{"formula": "Tl3BrI2", "sg": "P4/mmm", "xc": "PET-OMAD-S (machine-learned potential)", "polycrystalline shear modulus in the Voigt-Reuss-Hill approximation [GPa]": 8.85, "E_Hill [GPa]": 23.43, "elastic modulus C11 [GPa]": 38.30, "elastic modulus C12 [GPa]": 14.43, "elastic modulus C13 [GPa]": 14.28, "elastic modulus C33 [GPa]": 37.29}
{"formula": "orthorhombic OsFe₃B₈", "sg": "Amm2, No. 38", "xc": "LDA", "mean atomic volume [Å3/atom]": 7.7}
{"formula": "cubic PdCd₃", "sg": "Pm3̄m, No. 221", "xc": "r²SCAN", "DOS near E_F (about ±0.2 eV) [states/eV per atom]": 0.294, "average v_F [10⁵ m/s]": 12.76, "polycrystalline shear modulus in the Voigt-Reuss-Hill approximation [GPa]": 26.63, "E_Hill [GPa]": 73.06, "elastic modulus C11 [GPa]": 111.3, "elastic modulus C12 [GPa]": 86.67}
{"formula": "orthorhombic SnGeSi₄", "sg": "Imm2, No. 44", "case": "-0.75% (001) biaxial strain", "xc": "GFN1-xTB (tight binding)", "E_strain [meV per atom]": 0.893, "half-trace of the in-plane stress tensor (compression negative) [GPa]": -0.804}
{"formula": "Ta4Nb3C7", "sg": "R3m", "case": "+1% biaxial strain in the (0001) plane", "xc": "PBEsol", "a-axis length [Å]": 3.175, "unit-cell edge length c [Å]": 53.51, "crystallographic density D_x [g/cm^3]": 11.59, "mean distance to the closest neighbouring atom [Å]": 2.227, "smallest first-neighbour distance of tantalum [Å]": 2.221, "longest Ta–X distance (X = first-shell neighbor) [Å]": 2.235}
{"formula": "InGaSb2", "sg": "P3m1", "case": "-1% uniaxial strain along [11-20]", "xc": "PET-OMAD-S (machine-learned potential)", "mean atomic volume [Å3/atom]": 31.4}
{"formula": "orthorhombic HfNb₃N₄", "sg": "Pmm2, No. 25", "xc": "PET-MAD-S 1.6 (machine-learned potential)", "enthalpy of formation [eV/atom]": -1.50}
{"formula": "tetragonal CuCd₂GaS₄", "sg": "I4̄2m, No. 121", "case": "-3.6% (100) biaxial strain", "xc": "PBE", "remark": "without LO-TO splitting", "highest optical phonon frequency at Γ [cm^-1]": 321}
{"formula": "cubic Li₂Y", "sg": "Fd3̄m, No. 227", "case": "with the lattice vectors of Li₂Ca", "xc": "WC", "DOS near E_F (about ±0.2 eV) [states/eV per atom]": 0.972}
{"formula": "LuAuSn", "sg": "F-43m", "xc": "PBE", "frequency of the lowest Γ-point optical mode (negative values denote imaginary frequencies) [cm^-1]": 124.2}
{"formula": "hexagonal LiCo₆B₄", "sg": "P6̄m2, No. 187", "xc": "PBEsol", "net magnetization [μ_B/atom]": 0.00}
{"formula": "fcc Fe", "sg": "Fm3̄m, No. 225", "xc": "PBEsol", "remark": "not the ground state", "DOS near E_F (about ±0.2 eV) [states/eV per atom]": 1.637, "average v_F [10⁵ m/s]": 3.701, "highest spin moment of any atom [μB]": 0.000, "lab value": "ordered moment 0.7 μB (fcc, for Fe, metastable fcc phase)"}
{"formula": "orthorhombic TiTaNbN₃", "sg": "Imm2, No. 44", "case": "uniaxial [010] strain of +0.5%", "xc": "PET-MAD-S 1.6 (machine-learned potential)", "mean atomic volume [Å3/atom]": 10.3}
{"formula": "orthorhombic NbNF", "sg": "Pmn2₁, No. 31", "xc": "SevenNet-0 (machine-learned potential)", "bulk modulus B_0 [GPa]": 129}
{"formula": "trigonal TaV₂C₂Si", "sg": "P3m1, No. 156", "xc": "PBEsol", "crystallographic density D_x [g/cm^3]": 8.312, "mean distance to the closest neighbouring atom [Å]": 2.148, "a-axis length [Å]": 2.998, "unit-cell edge length c [Å]": 17.19, "average distance from the V site to the atoms in its nearest-neighbour shell [Å]": 2.054}
{"formula": "BaIn2Te4", "case": "sheet", "xc": "r²SCAN", "reciprocal of the direction-averaged inverse hole effective mass [mₑ]": 0.356}
{"formula": "gray antimony (Sb)", "case": "+2% (0001) biaxial strain", "xc": "PBE+D3", "E_strain [meV per atom]": 7.654, "half-trace of the in-plane stress tensor (compression negative) [GPa]": 1.917}
{"formula": "monoclinic HfO2", "sg": "P21/c", "case": "+1.5% biaxial strain in the (001) plane", "xc": "PBEsol", "mean atomic volume [Å3/atom]": 11.6, "lab value": "unstrained HfO2 (P21/c): volume 11.53 Å³/atom (diffraction)"}
{"formula": "rhombohedral HfTi₂Ta₂N₅", "sg": "R3m, No. 160", "xc": "LAK", "remark": "doubtful", "DOS near E_F (about ±0.2 eV) [states/eV per atom]": 0.351}
{"formula": "Hf2SnO6", "sg": "P-3m1", "xc": "r²SCAN", "crystallographic density D_x [g/cm^3]": 9.826, "mean distance to the closest neighbouring atom [Å]": 2.176, "a-axis length [Å]": 3.540, "unit-cell edge length c [Å]": 8.904, "avg. NN distance at the Sn site (8 neighbors) [Å]": 2.196}
{"formula": "B11 TiAg", "sg": "P4/nmm, No. 129", "xc": "LDA", "mean atomic volume [Å3/atom]": 16.0, "lab value": "TiAg (P4/mmm): volume 17.17 Å³/atom (diffraction)"}
{"formula": "tetragonal ordered MgS₀.₂₅Te₀.₇₅", "sg": "P4̄m2, No. 115", "case": "-0.75% (001) biaxial strain", "xc": "HSE06@PBE", "theoretical minimum direct band gap [eV]": 2.821}
{"formula": "Fe5Pt3", "sg": "Cmmm", "case": "on the lattice of Fe5Co3", "xc": "PBE", "net magnetization [μ_B/atom]": 1.73}
{"formula": "rhombohedral ordered Ga₀.₅Al₁.₅O₃", "sg": "R3̄, No. 148", "xc": "PBEsol", "enthalpy of formation [eV/atom]": -2.72}